Calculated properties

According to r2SCAN, BaFeCoP2 in I-4m2 has a C33 of 142.2 GPa, a C44 of 56.14 GPa, a Hill-averaged Poisson ratio of 0.226, a longitudinal wave speed cL in a polycrystal of 5.680 km/s, a polycrystalline transverse sound velocity of 3.380 km/s and a Debye temperature from elastic wave velocities of 428.2 K. At the PBEsol+DMFT level, an Al_{Zn} center in hexagonal Mn₄ZnN₃ in P6₃/mmc, hexagonal (16.7% Al) shows a max. long-lived d moment (PM state) of 2.870 μB and a maximum equal-time d-shell moment of 3.204 μB. At the PBEsol level, the rhombohedral Sc₄HfAl₂ (10-11) surface in R-3m, rhombohedral (12.3 Å film) shows a work function φ of 3.36 eV. At the r2SCAN level, the tetragonal YCu₄Zn₂ (100) surface in I4/mmm, tetragonal (12.7 Å film) shows a DOS within ~0.2 eV of EF of 0.375 states/eV per atom. According to PBEsol, trigonal NbTi₂SiC₄ in P3m1, trigonal has a C33 of 314.4 GPa, a C44 of 44.79 GPa, a Hill-averaged Poisson ratio of 0.343, a longitudinal wave speed cL in a polycrystal of 7.846 km/s, a polycrystalline transverse sound velocity of 3.833 km/s and a Debye temperature from elastic wave velocities of 553.3 K. According to vdW-DF3-opt2, monoclinic InSb₃STe₅ in Cm, monoclinic (remark: doubtful: it includes the strain energy of another functional's geometry) has a ΔHf of -0.19 eV atom⁻¹. According to HSE12, an atomically thin sheet of rhombohedral SiP in R3m, rhombohedral (4 layers) has a calculated band gap Eg of 1.52 eV. Measurements on bulk SiP (Cmc21) find a band gap of 1.71 eV. According to r2SCAN, a Ni_{Zn} center (site 1 of 3) in orthorhombic Sr₂Pt₃Zn₄In in C222, orthorhombic (1 in 12) has a substitution energy E_sub of 1.15 eV. According to r2SCAN+SOC, the tetragonal LaYGa₂ (110) surface in P4/mmm, tetragonal (5.1 Å film) (remark: doubtful: it includes the strain energy of another functional's geometry) has a specific surface energy of 0.99 J m-2. At the PBEsol level, a (100) film of Ir2CoZn (about 9 Å thick) (remark: doubtful) shows an a-axis lattice constant of 3.698 Å, a lattice constant b of 7.483 Å, a mean nearest-neighbour distance of 2.559 Å and a vertical distance between the top and bottom atoms of 7.640 Å. At the rev-vdW-DF2 level, a sheet of PdP2S6 in C2 (2 layers) shows a VBM depth below vacuum of 6.28 eV. At the r2SCAN+rVV10 level, N substituting for O in a sheet of NiO2 (1 in 24) shows a total spin magnetic moment of the cell of 1 μB and a maximum spin magnetic moment on a single atom of 0.561 μB. At the r2SCAN level, a v_{Al}⁰ center in tetragonal CoCu₆Al in P4/mmm, tetragonal (32-atom cell) shows a mean outward relaxation of the nearest neighbours around the defect of -0.034 Å and a largest atomic shift in the host crystal of 0.039 Å. According to r2SCAN, the trigonal SrOs₂O₆ (10-11) surface in P-31m, trigonal (13.6 Å film) has a work function φ of 4.36 eV. At the HSE06 level, Co4Ga3Al in P4/mmm shows a DOS within ~0.2 eV of EF of 0.252 states/eV per atom. According to MS-PBEl, an In_{Mg} center (next to 4 Mg and 4 Zr) in cubic Mg₂ZrRh in F-43m, cubic (1 in 16) (remark: doubtful: it includes the strain energy of another functional's geometry) has a substitution energy E_sub of -0.70 eV.